First-principles data

Calculations on Chevrel-phase LiMo6Se8 with PET-OMAD-S (machine-learned potential) yield a V/N of 19.6 Å³ per atom. In the lab, SiC (F-43m) shows a volume of 10.35 Å³/atom (diffraction). Calculations on 3C-silicon carbide with non-SCC DFTB (tight binding) yield a V/N of 10.5 Å³ per atom. Calculations on tetragonal Ge2 Pb1 Si1 (P-4m2, no. 115) with PBE yield a V/N of 27.0 Å³ per atom. Calculations on AuPF4 (Cmmm) with optB88-vdW (remark: doubtful: it relaxed to a cell whose proportions differ from the given one's by over 8%) yield a V/N of 16.2 Å³ per atom.